{"compound": "pyrochlore Pb2Ir2O7", "method": "HSE06@PBE", "calculated band-gap energy [eV]": 0.48}
{"compound": "NiAs-type CrSb", "space_group": "P63/mmc", "method": "DFT (PBE)", "density of electronic states g(E) within roughly 0.2 eV on either side of the Fermi level [states/eV per atom]": 0.553, "Fermi-surface average of v_F [10⁵ m/s]": 4.672, "spin polarization P close to the Fermi level [%]": 33.98, "max. atomic spin moment m_s [μB]": 2.856, "experiment": "ordered moment 2.7 μB (hexagonal, for Cr, neutron diffraction)"}
{"compound": "zinc blende ZnS", "system": "uniaxial strain ∥ [111]: +2.4%, transverse dimensions constant", "method": "DFT (PBEsol)", "lowest q = 0 optical phonon frequency ν_opt (minus sign if imaginary) [1/cm]": 263.5, "average high-frequency dielectric constant": 6.086, "directionally averaged long-wavelength refractive index": 2.467, "experiment": "unstrained ZnS (zincblende, F-43m): electronic permittivity 5, refractive index 2.37 (average index)"}
{"compound": "Sn2PbSeTe2", "space_group": "P3m1", "method": "DFT (r2SCAN)", "m_h* (harmonic average over directions) [m₀]": 0.077}
{"compound": "MgGeTe3", "space_group": "#6", "system": "(001)-plane biaxial strain: -2.4%", "method": "rev-vdW-DF2", "volume per atom [Å^3/atom]": 29.2}
{"compound": "sinoite (Si2N2O)", "system": "(001)-plane biaxial strain: -1%", "method": "DFT (LDA)", "length of lattice vector a [angstrom]": 8.776, "unit-cell parameter b [angstrom]": 5.429, "lattice parameter c [angstrom]": 4.845, "ρ [g/cc]": 2.882, "mean nearest-neighbour distance [angstrom]": 1.655, "distance from nitrogen to the closest atom in its first coordination shell [angstrom]": 1.713, "experiment": "Si2N2O (Cmc21): a = 8.872, b = 5.492, c = 4.849 Å (diffraction, on the paper's own axes); unstrained Si2N2O (orthorhombic, Cmc21): density 2.81 g/cm³ (theoretical density)"}
{"compound": "YDy", "space_group": "#187", "method": "DFT (LDA)", "total magnetic moment per atom [μB per atom]": 2.32}
{"compound": "SnZrMg4O8", "space_group": "#10", "method": "DFT (PBEsol)", "bulk modulus [GPa]": 141}